{"compound": "Sn3FeSr", "space_group": "I4mm, #107", "method": "optB88-vdW", "magnetization M [Bohr magnetons per atom]": 0.30}
{"compound": "AgNiF4", "space_group": "C2/m, #12", "system": "constrained to the PdAgF4 lattice", "method": "SCAN+rVV10", "remark": "doubtful: the cells may be in different spin or electronic states, so their differences needn't come from the stated change", "calculated band gap [eV]": 0.00}
{"compound": "CuAg3Se2", "space_group": "R32, #155", "system": "biaxially strained by -0.5% in the (11-20) plane", "method": "DFT (r2SCAN)", "remark": "doubtful: the gap is so narrow that the bands may be crossed or inverted", "calculated band gap [eV]": 0.10}
{"compound": "CuRhMg2O6", "space_group": "R3, #146", "method": "DFT (r2SCAN)", "calculated band gap [eV]": 0.00}
{"compound": "Al3Cu4PtNi2", "space_group": "P3m1, #156", "system": "pressure: 4 GPa", "method": "DFT (r2SCAN)", "unit-cell parameter a [Å]": 3.985, "c-axis length [Å]": 9.792, "mass density [g/cm^3]": 7.987, "average nearest-neighbor distance [Å]": 2.375, "shortest Pt–X distance (X in the first shell) [Å]": 2.529, "maximum distance from Pt to its first-shell neighbors [Å]": 2.892}
{"compound": "InGaCuPt", "space_group": "F-43m, #216", "method": "DFT (r2SCAN)", "formation enthalpy [eV/atom]": -0.22}
{"compound": "In6NSb2PAs2", "space_group": "Cm, #8", "method": "DFT (r2SCAN)", "mean atomic volume [Å3/atom]": 27.4}
{"compound": "FeVTa6", "space_group": "Pmmm, #47", "method": "DFT (r2SCAN)", "mass density [g/cm^3]": 14.94, "average nearest-neighbor distance [Å]": 2.746}
{"compound": "Zn2HgMg3S6", "space_group": "P1, #1", "system": "P1 ordering, 50% unlike pairs", "method": "PET-MAD-S 1.6 (machine-learned potential)", "bulk modulus B_0 [GPa]": 63}
{"compound": "Cu4CaSb2", "space_group": "P42/mnm, #136", "method": "DFT (PBEsol)", "mean atomic volume [Å3/atom]": 17.5}
{"compound": "CoFeSi", "space_group": "Pnma, #62", "system": "biaxially strained by +1.2% in the (010) plane", "method": "DFT (PBEsol)", "magnetization M [Bohr magnetons per atom]": 0.62}
{"compound": "GaTi5", "space_group": "Cmmm, #65", "system": "constrained to the Ti5Sn lattice", "method": "DFT (PBEsol)", "Debye temperature Θ_D from the average sound velocity [K]": 347.2}
{"compound": "Ce2S2Te", "space_group": "I4/mmm, #139", "method": "DFT (PBEsol)", "formation enthalpy [eV/atom]": -1.57}
{"compound": "Cu3AgHf2S4Se2", "space_group": "P1", "method": "DFT (PBEsol)", "CBM effective mass [m_e]": 1.05}
{"compound": "SrRuTeO6", "space_group": "P312", "method": "hybrid DFT (HSE06)", "remark": "doubtful", "CBM effective mass [m_e]": 2.56}
{"compound": "Sn5MgSe6", "space_group": "C2/m, #12", "method": "DFT (PBEsol)", "mean atomic volume [Å3/atom]": 25.6}
{"compound": "GaNb3N", "space_group": "Cmcm, #63", "method": "HSEsol", "calculated band gap [eV]": 0.00}
{"compound": "CsHTe", "space_group": "P21/m, #11", "method": "DFT (r2SCAN)", "mean atomic volume [Å3/atom]": 40.3}
{"compound": "BiCdTl3", "space_group": "P21/m, #11", "method": "OFR2", "remark": "doubtful", "electronic DOS in a window of about ±0.2 eV centered on the Fermi energy [states/eV per atom]": 0.387}
{"compound": "Co8MoWTi2", "space_group": "P3m1, #156", "method": "SevenNet-l3i5 (machine-learned potential)", "bulk modulus B_0 [GPa]": 256}
{"compound": "C2H6O6", "space_group": "P21/c", "system": "at 1.5 GPa", "method": "HSE06+D3", "mean atomic volume [Å3/atom]": 7.7, "measured": "C2H6O6 (P21/c) at ambient pressure: volume = 8.74 Å³/atom (100 K, diffraction)"}
{"compound": "Nb6Al2MgC3", "space_group": "Cm, #8", "system": "Cm ordering, 33% unlike pairs", "method": "r²SCAN+D3(BJ)", "calculated band gap [eV]": 0.00}
{"compound": "AgPd2Sr2", "space_group": "P4/mbm, #127", "method": "DFT (r2SCAN)", "remark": "doubtful", "electronic DOS in a window of about ±0.2 eV centered on the Fermi energy [states/eV per atom]": 0.459}
{"compound": "Pt9Pd3Sc2Mg2", "space_group": "Fmm2, #42", "method": "hybrid DFT (HSE06)", "remark": "doubtful: it includes the strain energy of another functional's geometry", "formation enthalpy [eV/atom]": -0.91}